Calculations on trigonal Cd3S2Te [No. 156] (biaxial ε∥ = -3%, (0001) plane) with DFT-HSE06 yield a calculated band gap of 0.3 eV.

With PBE+D3(BJ), we obtain for trigonal VMoS3Se [No. 156] (in the unit cell of TaMoS3Se) a calculated band gap of 0.0 eV.

With DFT-PBE, we obtain for orthorhombic MgZnHgTe3 [No. 44] a calculated band gap of 0.8 eV.

Calculations on rhombohedral ordered CdSn0.5Si0.5O3 [No. 146] (biaxial ε∥ = -3.6%, (10-10) plane) with HSE06@PBE yield a calculated band gap of 3.4 eV.

Calculations on rhombohedral ordered Ge0.25Si0.75 [No. 160] ((0001) biaxial strain, ε∥ = +2.4%, ε⊥ = 0) with RPBE yield a calculated band gap of 0.6 eV.

Calculations on orthorhombic Fe3CoPdCu [No. 38] with DFT-r2SCAN yield a calculated band gap of 0.0 eV.

With DFT-PBE, we obtain for trigonal BaSr2Pb3O9 [No. 164] (in the unit cell of BaSr2Ti3O9) (remark: doubtful: the gap is so narrow that the bands may be crossed or inverted) a calculated band gap of 0.0 eV.

Calculations on ZrTiO4 [I-4m2] (-1.6% biaxial strain in the (001) plane) with DFT-HSE06 yield a calculated band gap of 3.8 eV. Measurements on unstrained ZrTiO4 (alloy, Pbcn) find a band gap of 3.65 eV (diffuse reflectance at room temperature).

Calculations on trigonal In2Ge2O5 [No. 164] (in the unit cell of Sc2Ge2O5) with optB88-vdW yield a calculated band gap of 0.6 eV.

Calculations on a two-dimensional structure of Bi2Te2S with PBE+rVV10L yield a calculated band gap of 0.9 eV.

Calculations on cubic perovskite BaZrO3 (starting from the R3m structure) with DFT-PBEsol yield a calculated band gap of 3.2 eV. In the lab, it shows a band gap of 5.1 eV (powder, UV-vis diffuse reflectance).

Calculations on hexagonal MoSeTe [No. 186] (biaxial ε∥ = +1%, (0001) plane) with DFT-r2SCAN yield a calculated band gap of 0.6 eV.

With HSE06@PBE, we obtain for monoclinic ordered MgGe0.5Si0.5N2 [No. 7] (external pressure of 2.5 GPa) a calculated band gap of 5.0 eV.

With HSE06@PBE, we obtain for zinc-blende ZnS [F-43m] (+1.5% shear strain between [110] and [001]) a calculated band gap of 3.4 eV. When unstrained ZnS (zinc blende, F-43m) is measured, the band gap is 3.68 eV (direct, bulk).

Calculations on infinite-layer CaCoO2 [No. 123] with BLYP+U yield a calculated band gap of 0.0 eV.

With DFT-r2SCAN, we obtain for rutile-type FeF2 a calculated band gap of 1.3 eV.

With MS2, we obtain for rhombohedral SbGaS3 [No. 161] (external pressure of 0.5 GPa) a calculated band gap of 0.9 eV.

Calculations on hexagonal ZrMoS4 [No. 187] with GFN1-xTB (tight binding) (remark: doubtful: it relaxed to a cell whose proportions differ from the given one's by over 8%) yield a calculated band gap of 0.4 eV.

Calculations on monoclinic Mo2Re2ZnAl [No. 8] (biaxial ε∥ = +3.6%, (100) plane) with revPBE yield a calculated band gap of 0.0 eV.

Calculations on CuAu-ordered Ga0.5Al0.5N [No. 115] (uniaxial strain ∥ [001]: +1.5%) with GW (G0W0@PBE) yield a calculated band gap of 4.0 eV.

Calculations on rhombohedral ordered Ba0.5Ca0.5F2 [No. 166] with HSE06@PBE yield a calculated band gap of 8.6 eV.

Calculations on CaCuHfO4 [I4mm] with DFT-PBE yield a calculated band gap of 0.0 eV.

Calculations on tetragonal Ba3O2S [No. 139] with DFT-PBEsol yield a calculated band gap of 1.7 eV.

With DFT-PBE, we obtain for Nb2IrCo5 [Amm2] a calculated band gap of 0.0 eV.

Calculations on monoclinic CrBr2 [No. 12] (external pressure of 3 GPa) with PBEsol0 (remark: not the ground state) yield a calculated band gap of 3.0 eV.

With HSE06@PBE, we obtain for trigonal ordered Sn0.5Si0.5C [No. 156] a calculated band gap of 1.8 eV.

With HSE06+D3(BJ), we obtain for hexagonal BAs [No. 194] a calculated band gap of 0.0 eV. In the lab, BAs (zincblende, F-43m) shows a band gap of 1.82 eV.

Calculations on PbSi4CGe4 [R3m] (at 2 GPa) with DFT-PBE yield a calculated band gap of 0.0 eV.

With PW91, we obtain for tetragonal ordered BaZr0.5Ti0.5O3 [No. 123] (uniaxial strain ∥ [110]: -1%) a calculated band gap of 1.8 eV. When unstrained BaZr0.5Ti0.5O3 (alloy, Pm-3m) is measured, the band gap is 3.3 eV (diffuse reflectance).

Calculations on monoclinic SnZnSeTe [No. 6] ((001) biaxial strain, ε∥ = -3%, ε⊥ = 0) with DFT-r2SCAN yield a calculated band gap of 0.0 eV.

Calculations on orthorhombic ordered RuCl0.5Br2.5 [No. 38] with DFT-PBE yield a calculated band gap of 0.0 eV.

With DFT-HSE06, we obtain for GeSi2O6 [C2] (-2.4% uniaxial strain along [100]) a calculated band gap of 6.6 eV.